Calculated properties

Q: What does Buckingham (force field) give for a (100)-oriented surface of TiO$_2$(B) (17.6 Å film)?
A: The surface energy is 1.21 J/m².
Measurements on TiO2 (rutile, P42/mnm) find a mean surface energy of 2.2 J/m² (anhydrous surface).

Q: What does DFT-HSE06 give for a (001)-oriented surface of tetragonal scheelite VBiO$_4$ (space group I4$_1$/a) (11.8 Å film)?
A: The electron affinity is 4.70 eV.

Q: What does revTPSS give for fluorite-type CrH$_2$ (remark: not the ground state)?
A: The density of states within about 0.4 eV of the Fermi level is 0.618 states/eV per atom, the spin polarisation near the Fermi level is 32.32 % and the largest spin moment on one atom is 2.265 μB.

Task: estimate the DFT-r2SCAN result for a (111)-oriented surface of L12 Fe$_3$Ge (8.4 Å film).
Answer: work function 4.63 eV

Task: estimate the DFT (LDA) result for the (100) surface of SiSn (space group Imm2) (6.3 Å film, hydrogen-capped).
Answer: electron affinity 3.28 eV

Task: estimate the PET-OMat-S+D3(BJ) (machine-learned potential) result for a (110)-oriented surface of 3C-SiC (space group F$\bar{4}$3m) (9.3 Å film, hydrogen-capped).
Answer: surface energy relative to the bulk and H2 molecules 0.112 J/m²

Q: What does DFT-PBE give for hexagonal Ga$_2$Y (space group P6/mmm)?
A: The lattice constant a is 4.216 Å, the lattice constant c is 4.118 Å, the density is 5.983 g/cm³, the mean distance to the nearest neighbour is 2.685 Å and the shortest distance between two atoms is 2.434 Å.
Experiment gives Ga2Y (P6/mmm) a = 4.197, c = 4.094 Å (polycrystal, powder X-ray diffraction).

Q: What does DFT-PBEsol give for a (001)-oriented surface of orthorhombic Bi$_2$Ca (space group Cmcm) (11.3 Å film)?
A: The mean distance to the nearest neighbour is 3.202 Å, the distance between the film's outermost nuclei is 9.210 Å and the shortest distance between two atoms is 3.019 Å.

Task: estimate the DFT-r2SCAN result for a neutral Ni-on-Zn antisite in Ni2ZnGe (space group Fm-3m) (32-atom cell).
Answer: mean outward shift of the defect site's first shell of neighbours 0.011 Å and largest shift of a host atom 0.053 Å

Q: What does DFT-PBE give for a (11$\bar{2}$0)-oriented surface of rhombohedral InAuTe$_2$ (space group R3m) (4.6 Å film)?
A: The mean distance to the nearest neighbour is 2.707 Å, the distance between the film's outermost nuclei is 3.370 Å and the shortest distance between two atoms is 2.638 Å.

Task: estimate the DFT-PBE result for trigonal Al$_3$NiPt (space group P3m1) (remark: without LO-TO splitting).
Answer: highest zone-center phonon 367 cm⁻¹

Q: What does PET-MAD-S 1.6 (machine-learned potential) give for tetragonal Ni$_2$LuB$_2$C (space group I4/mmm)?
A: The volume is 10.4 Å³ per atom.

Q: What does MACE-MPA-0 (machine-learned potential) give for the (100) surface of NbWSi4 (space group Cmmm) (4.6 Å film)?
A: The surface energy is 1.73 J/m².

Q: What does r2SCAN+rVV10 give for hexagonal MoNbN$_2$ (space group P$\bar{6}$m2)?
A: The density of states within about 0.4 eV of the Fermi level is 0.418 states/eV per atom.

Task: estimate the PBE+D3(BJ) result for trigonal MoWSe$_4$ (space group P$\bar{3}$m1).
Answer: lattice constant a 3.276 Å and lattice constant c 25.48 Å

Q: What does PBE+D3(BJ) give for a sheet of LaYTe6 (space group Amm2) (2 layers) (remark: doubtful)?
A: The cleavage energy is 0.40 J/m².

Task: estimate the DFT-PBEsol result for monoclinic InYSi$_2$O$_7$ (space group C2).
Answer: calculated band gap 3.62 eV

Q: What does DFT-r2SCAN give for Se substituting for S (4-fold site) in KCu4S3 (space group P4/mmm) (1 in 12)?
A: The substitution energy is 0.25 eV.

Q: What does DFT-PBEsol give for a (010)-oriented surface of orthorhombic Ni$_2$SiGe (space group Pmc2$_1$) (5.6 Å film)?
A: The density of states within about 0.2 eV of the Fermi level is 0.622 states/eV per atom.

Task: estimate the DFT-PBEsol result for a (110)-oriented surface of cubic CoTi (space group Pm$\bar{3}$m) (8.3 Å film) (remark: doubtful).
Answer: magnetic moment 0.00 μB per atom

Q: What does MACE-MPA-0 (machine-learned potential) give for B substituting for Si (site 2 of 2) in Ge6Si (space group Cm) (1 in 6)?
A: The substitution energy is 1.32 eV.

Q: What does PET-MAD-S 1.6 (machine-learned potential) give for trigonal Sn$_2$LaCa$_3$ (space group P$\bar{3}$m1)?
A: The elastic Debye temperature is 253.6 K.

Task: estimate the PBE+D3 result for a (100)-oriented surface of orthorhombic MgCa (space group Cmmm) (3.9 Å film) (remark: doubtful: it includes the strain energy of another functional's geometry).
Answer: surface energy 0.68 J/m²

Task: estimate the MACE-MPA-0 (machine-learned potential) result for InGaO3 (space group P63/mmc).
Answer: volume 12.0 Å³ per atom
When it is measured, the volume is 11.42 Å³/atom (diffraction).